When WGa₄ (#229) is calculated with r2SCAN meta-GGA, the calculated E_gap is 0.00 eV.
When KSnO₂F (#123) is calculated with r2SCAN meta-GGA, the calculated E_gap is 0.53 eV.
We ran r2SCAN+rVV10 on Cu₂S (#63) and found that its calculated E_gap is 0.00 eV. In the lab, Cu2S (P21/c) shows a band gap of 1.2 eV (p-type).
When BaHf(BO3)2 (R-3) is calculated with HSE06 hybrid DFT, the calculated E_gap is 6.62 eV.
When Rb2CoCl2F4 (I4/mmm) is calculated with r2SCAN+U, the calculated E_gap is 1.55 eV.
We ran r2SCAN meta-GGA on FeCr₂Se₄ (#227) and found that its calculated E_gap is 0.00 eV.
We ran r2SCANh on TiVF6 (Fm-3m) and found that its calculated E_gap is 1.32 eV.
When Sc₃SbTe₃ (#38) is calculated with HSE06 hybrid DFT, the calculated E_gap is 0.00 eV.
We ran r2SCAN meta-GGA on Mg₃SbN (#194) and found that its calculated E_gap is 0.23 eV. In experiments on Mg3SbN (Pm-3m), the smallest direct gap is 1.3 eV (film, 295 K, optical absorption onset).
We ran DD-r2SCANH with spin-orbit coupling on KMgInSb₂ (#119) and found that its calculated E_gap is 0.64 eV.
When α-Sr₃(PO₄)₂ is calculated with HSE06 hybrid DFT, the calculated E_gap is 7.40 eV.
We ran rev-vdW-DF2 on TlBiSeBr₂ (#11) and found that its calculated E_gap is 1.60 eV.